1. Zr2FePt3 (R-3m, rhombohedral): DFT-PBEsol formation energy -0.74 eV per atom
2. Gd2SeCl4 (C2/c): PBE+U formation energy -2.58 eV per atom
3. Sb2Se2Te, 2D slab, uniaxially strained in-plane by +2.25%, normal to a shortest lattice vector, remaining dimensions unchanged: HSE06@PBE electron affinity 4.68 eV
4. AlCu2InO4 (P-3m1), -2.4% biaxial strain in the (0001) plane, other dimensions held: DFT-PBEsol (remark: without LO-TO splitting) highest zone-center phonon frequency 786 cm⁻¹
5. L12-ordered CuPt3: EAM (force field) volume 13.9 Å³ per atom
6. Li2AuIn (F-43m, cubic), under an applied pressure of 5 GPa: r2SCAN+SOC volume 15.8 Å³ per atom [experiment: Li2AuIn (F-43m) at ambient pressure: volume 16.90 Å³/atom (diffraction)]
7. RuCo6Ni (Pm, monoclinic), uniaxially strained by -2.25% along [001], zero transverse strain: MACE-MPA-0 (machine-learned potential) energy relative to the unstrained cell 7.495 meV/atom, uniaxial stress, positive in tension -9.700 GPa
8. Y3CdAlS7 (P63), -0.75% biaxial strain in the (0001) plane: DFT-PBE (remark: doubtful: it includes the strain energy of another functional's geometry) energy relative to the unstrained cell 3.871 meV/atom
9. AgCuSn2 (P3m1, trigonal): DFT (LDA) (remark: doubtful: it includes the strain energy of another functional's geometry) formation energy 0.18 eV per atom
10. BiSb3SeTe5 (R3m, rhombohedral), shear strain of +1.5% between the [100] and [010] directions: PBE+D3(BJ) mean distance to the nearest neighbour 3.001 Å, shortest distance from Bi to its first shell of neighbours 2.887 Å, longest distance from Bi to its first shell of neighbours 3.218 Å
11. RuCu2Al (F-43m, cubic): LAK density of states within about 0.2 eV of the Fermi level 0.372 states/eV per atom, mean Fermi velocity 4.978 10⁵ m/s
12. Ge2Y2Te5 (P-3m1, trigonal), (0001)-plane biaxial strain: +0.75%: HSE06@PBE computed smallest direct gap 1.338 eV
13. bcc Ta, (001)-plane biaxial strain: +1.5%: WC volume 18.0 Å³ per atom [experiment: unstrained Ta (Im-3m): volume 18.06 Å³/atom (diffraction)]
14. cubic BaZrO3, under an applied pressure of 4 GPa: DFT (LDA) lowest optical phonon at the zone centre (negative if imaginary) 114.8 cm⁻¹
15. SbB2N3 (P-3m1): DFT (LDA) (remark: doubtful: it includes the strain energy of another functional's geometry) formation energy -0.10 eV per atom
16. Pd3AuBiSn (P3m1, trigonal): MACE-MPA-0 (machine-learned potential) elastic constant C44 8.92 GPa, Poisson's ratio (Hill average) 0.450, longitudinal speed of sound in a polycrystal 2.950 km/s, transverse speed of sound in a polycrystal 0.890 km/s, elastic Debye temperature 113.4 K